Simulation summary

Heusler Ru2CrGe by DFT-PBE -> average volume per atom 13.5 Å³/atom
Na2PdO3 (C2/m) by HSE06+D3 -> formation energy from the elements -1.15 eV atom⁻¹
RbFeSiO4 (#33) by r2SCAN+U -> average volume per atom 16.1 Å³/atom
NiPdHg4 (P4/mmm) by DFT-r2SCAN -> K0 85 GPa
NaAg4As2 (#166) by DFT-r2SCAN -> average volume per atom 20.1 Å³/atom
LaBiS3 (#62) by HSE06+D3 -> theoretical minimum direct band gap 1.86 eV
KAgCu2Cl4 (#23) by r2SCAN+rVV10 -> average volume per atom 23.3 Å³/atom
NbRh (#51) by DFT-r2SCAN -> formation energy from the elements -0.45 eV atom⁻¹
Co5S8 (F-43m), double counting: fixed, kelvin: 600 by PBEsol+DMFT at 600 K with a fixed double counting, paramagnetic -> DMFT spectral gap in the paramagnetic state 0.0 eV, mass renormalisation factor within DMFT 1.6, DMFT-calculated electronic heat capacity coefficient per f.u. 36.5 mJ/(mol K²), maximum persistent local moment μ_loc (one Cartesian component, paramagnetic DMFT) 0.8 μ_B, maximum instantaneous local moment along a single axis (DMFT) 1.68 μ_B
orthorhombic germanium(II) sulfide (#62) by rev-vdW-DF2 -> net spin moment 0.00 μB/atom
Li3Al3Se4S2 (#43) by r2SCANh -> average volume per atom 21.9 Å³/atom
UMo4Ir15 (#166), compare: mixture by RPBE against the same mixture -> RPBE energy relative to the mixture of competing phases 35 meV per atom
Ca2Mn3Nb2O12 (R3) by DFT-r2SCAN -> average volume per atom 11.9 Å³/atom
FeSbO3 (#160) by r2SCAN+U -> maximum local magnetic moment 3.88 μ_B, saturation magnetisation μ_0M_s 0.00 T, energy gain of the FM state over the most stable alternative spin configuration -189 meV per magnetic atom
MnFeF4 (#109) by a study of an altermagnet's splitting in HSE06 (with r2SCAN+U+rVV10's k-mesh correction) -> average altermagnetic splitting ⟨ΔE⟩ from HSE06 0.020 eV
CaMgMnBi2 (P-3m1) by r2SCAN with spin-orbit coupling, self-consistent -> self-consistent r2SCAN magnetocrystalline anisotropy constant K -1.42 MJ/m³, magnetocrystalline anisotropy energy per magnetic site in r2SCAN with self-consistent spin-orbit coupling -1.298 meV
Ca2PdI2 (#164) by DFT-r2SCAN -> optical dielectric constant calculated with r2SCAN 7.36
RbFeF3 (#140) by DFT-r2SCAN -> average volume per atom 14.4 Å³/atom
Cs2RbCaF5 (Pmm2) by the learned potential PET-MAD, at its own relaxed structure and not DFT's -> volume V after geometry optimisation with a machine-learned force field 22.35 Å³/atom, formation energy ΔEf with structures relaxed and evaluated by a machine-learned interatomic potential -3.350 eV atom⁻¹, machine-learned force field energy above the hull of competing phases at MLFF-optimised geometries 23 meV per atom
tricalcium dibismuthide (#36) by r2SCAN+rVV10 -> net spin moment 0.00 μB/atom
PbWO4 (I41/amd) by r2SCAN+rVV10 -> density 7.38 g/cm^3, energy relative to competing phases 73 meV per atom, cohesive energy 5.85 eV atom⁻¹; vs experimental value: PbWO4 (stolzite, tetragonal, I41/a): density 8.411 g/cm³ (X-ray)
PtI3Cl (#82) by r2SCAN+rVV10 -> theoretical energy band gap 0.28 eV
LaFe2As2 (#139) by DFT-r2SCAN -> theoretical energy band gap 0.00 eV; vs experimental value: band gap 0 eV (ThCr2Si2 type, a metal, no gap)
CrB-type YbSi (Cmcm) by DFT-r2SCAN -> shear modulus G 50.9 GPa, modulus of elasticity 122 GPa
PdAu3Sb2 (R-3m) by DFT-r2SCAN -> shear modulus G 13 GPa, modulus of elasticity 35 GPa
Cr3BO6 (#62) by r2SCAN+U -> maximum local magnetic moment 2.34 μ_B, saturation magnetisation μ_0M_s 0.00 T, energy gain of the FM state over the most stable alternative spin configuration -21 meV per magnetic atom
Y2BiO2 (I4/mmm) by DFT-r2SCAN -> average volume per atom 20.2 Å³/atom
BiCdO2Cl (#107) by r2SCAN+rVV10 -> density 7.31 g/cm^3, energy relative to competing phases 70 meV per atom, cohesive energy 3.51 eV atom⁻¹
Tl2LaBr5 (#62) by r2SCAN+rVV10 -> formation energy from the elements -1.66 eV atom⁻¹
Pb2OF2 (#137) by r2SCAN+rVV10 -> shear modulus G 20 GPa, modulus of elasticity 51.1 GPa
chalcopyrite zinc germanium dinitride by r2SCANh -> average volume per atom 11.2 Å³/atom; vs experimental value: ZnGeN2 (Pna21): volume 11.40 Å³/atom (diffraction)
Co3Ga3Ge (#160) by DFT-r2SCAN -> formation energy from the elements -0.15 eV atom⁻¹